Cs2AgTlCl4F2 in I4/mmm | PBEsol | formation energy -1.54 eV/atom
HfSnSSe3 in P3m1 | CAM-B3LYP | theoretical band gap 3.50 eV
ZnBiI in Cmcm | HSE06+D3(BJ) | volume 34.1 Å³/atom
Na4Cu2PSb in Amm2 | r²SCAN+SOC | hole mass (harmonic mean over directions) 0.547 m_e
Y3ScC2Se2 in P3m1 | PET-OMat-S (machine-learned potential) | shear modulus (Hill average) 68.78 GPa | Young's modulus (Hill average) 167.8 GPa | elastic constant C11 187.3 GPa | elastic constant C12 56.19 GPa | elastic constant C13 51.26 GPa | elastic constant C33 208.0 GPa
YInSc2Ga2N6 in Cm | r2SCAN | volume 12.5 Å³/atom
TiGeO4 in I-4m2, ε_biax = +1.2% in the (001) plane | PBEsol | strain normal to the (001) plane -1.330 %
SrNiSO6 in P312 | LDA | volume 11.0 Å³/atom
Li3ErBi2 in P-3m1 | PET-OMat-S (machine-learned potential) | shear modulus (Hill average) 24.67 GPa | Young's modulus (Hill average) 60.77 GPa | elastic constant C11 76.64 GPa | elastic constant C12 16.80 GPa | elastic constant C13 22.23 GPa | elastic constant C33 64.35 GPa
KBiF6 in P312 | r2SCAN (remark: doubtful: it relaxed to a cell whose proportions differ from the given one's by over 8%) | theoretical smallest direct gap 4.135 eV
Nb5Mo3 in P4/mmm, ε_biax = -2% in the (100) plane | WC | density of states within about 0.2 eV of the Fermi level 0.745 states/eV per atom
Li2PbO3 in C2/c | HSE06 | theoretical band gap 2.75 eV
RuNiGe2 in P4/mmm | HSE06 | theoretical band gap 0.00 eV
ordered Sc2Te0.5Se2.5 in C2 | PET-OMAD-S (machine-learned potential) | volume 24.5 Å³/atom
AuCu5Ga2 in I4/mmm | PBEsol | density of states within about 0.2 eV of the Fermi level 0.305 states/eV per atom
V5Al in Cmmm, at p = 20 GPa | rMS-RPBEl | density of states within about 0.2 eV of the Fermi level 0.980 states/eV per atom
Ta2VMoGa2 in P-4m2, on the lattice of Hf2VMoGa2 | PBEsol | theoretical band gap 0.00 eV
Nb4InAlC2 in P-6m2 | PBEsol | formation energy -0.55 eV/atom
ZnTe, under uniaxial strain of +1.2% in the [110] direction | HSE06 | theoretical smallest direct gap 2.174 eV; vs measured: unstrained ZnTe (zinc blende, F-43m): band gap = 2.25 eV
Mo2Ru4RhAl in R-3m | MACE-MPA-0 (machine-learned potential) | elastic constant C44 74.32 GPa | Poisson's ratio (Hill average) 0.365 | longitudinal speed of sound in a polycrystal 6.425 km/s | transverse speed of sound in a polycrystal 2.960 km/s | elastic Debye temperature 406.7 K
BaGeAs2O8 in C2/m | evGW@r²SCAN | theoretical band gap 6.90 eV
magnesite (MgCO3) in R-3c, at p = 5 GPa | r2SCAN | lattice constant a 4.592 Å | lattice constant c 14.58 Å | density 3.155 g/cm³ | mean distance to the nearest neighbour 1.441 Å | shortest distance from C to its first shell of neighbours 1.286 Å | longest distance from C to its first shell of neighbours 1.286 Å; vs measured: MgCO3 (magnesite, R-3c) at ambient pressure: a = 4.633, c = 15.016 Å (synthetic), density = 3.01 g/cm³ (from X-ray cell)
InZrAg in P63/mmc | PET-MAD-S 1.6 (machine-learned potential) | volume 20.3 Å³/atom
TaTe4 in P4/mcc, under uniaxial strain of -0.8% in the [001] direction | PET-OMAD-S (machine-learned potential) | volume 28.6 Å³/atom; vs measured: unstrained TaTe4 (P4cc): volume = 28.89 Å³/atom (diffraction)
ordered In2Se1.5S1.5 in Cm | r²SCAN+D3(BJ)-ATM | volume 24.7 Å³/atom
HfSiSe4 in I41/amd | r2SCAN | density 5.886 g/cm³ | mean distance to the nearest neighbour 2.349 Å | lattice constant a 8.672 Å | lattice constant c 7.840 Å | mean distance from the Se site to its first shell of neighbours 2.265 Å
Mg2Hg2Se3Te in R3m | vdW-DF3-opt1 (remark: doubtful: it includes the strain energy of another functional's geometry) | formation energy -0.61 eV/atom
C15 LaCo2 in Fd-3m | optPBE-vdW | density of states within about 0.2 eV of the Fermi level 1.278 states/eV per atom | spin polarisation near the Fermi level -44.58 % | largest spin moment on one atom 0.662 μB
CuMg3Zn2 in Amm2 | r²SCAN+D4 (remark: doubtful: it includes the strain energy of another functional's geometry) | formation energy -0.05 eV/atom
corundum-type V2O3 | PBEsol (remark: doubtful) | volume 9.4 Å³/atom; vs measured: volume = 9.88 Å³/atom (diffraction)
YSCl in Pmmn | DD-PBE0 | theoretical band gap 4.64 eV
CsNdO2 in R-3m, at p = 4 GPa | SevenNet-0+D3(BJ) (machine-learned potential) | volume 19.1 Å³/atom; vs measured: CsNdO2 (P63/mmc) at ambient pressure: volume = 20.03 Å³/atom (diffraction)